Simulation summary

rubidium tungstate in P2₁/m, No. 11 by DFT (PBE) → V/N 29 Å³/atom; vs lab value: Rb2WO4 (C2/m): volume = 20.38 Å³/atom (diffraction)